Bi2Se2Te in Immm by DFT-r2SCAN → volume per atom 34.7 Å^3/atom [experimental value: Bi2Se2Te (R-3m): volume 29.43 Å³/atom (diffraction)]
Mo2N in Pmmn, No. 59 by DFT-PBEsol → volume per atom 11.8 Å^3/atom [experimental value: Mo2N (I41/amd): volume 11.76 Å³/atom (diffraction)]
Cd3MgO8Sn2 in Pm, No. 6 by DFT-r2SCAN → volume per atom 12.2 Å^3/atom
MoN2Ti3 in C2/m, No. 12 by DFT-PBEsol → volume per atom 12.1 Å^3/atom
AlLa2Ru2 in C2/c, No. 15 by r2SCAN+SOC → volume per atom 22.2 Å^3/atom
Al2Cu4GaInO8 in C2/m, No. 12 by DFT-PBEsol → volume per atom 11.1 Å^3/atom
Li2BaCaBi2 in C2/m by DFT-PBEsol → volume per atom 28.4 Å^3/atom
AgAl4Cu3O8 in R-3m, No. 166 by r2SCAN+D4 → volume per atom 10.1 Å^3/atom
Al3As4BGa2Sb2 in Cm, No. 8 by MACE-MPA-0 (machine-learned potential) → volume per atom 23.7 Å^3/atom
Ir12Ni3Ru in Immm, No. 71 by DFT-r2SCAN → volume per atom 13.6 Å^3/atom
MnAl5 in P-62m by r2SCAN+rVV10 → volume per atom 14.0 Å^3/atom
AlAs2Ga2InP2 in Pm, No. 6 by OFR2 → volume per atom 22.5 Å^3/atom
Al2CuPtRu2 in Cmmm, No. 65 by BLYP → volume per atom 14.3 Å^3/atom
Y4ScCu5 in P4/mmm by DFT-PBEsol → volume per atom 19.3 Å^3/atom
Cu2SnS2Se in Cmc21 by PET-OMAD-S (machine-learned potential) → volume per atom 20.5 Å^3/atom
PdPtS8Sn2 in P-1, No. 2 by DFT (LDA) → volume per atom 19.3 Å^3/atom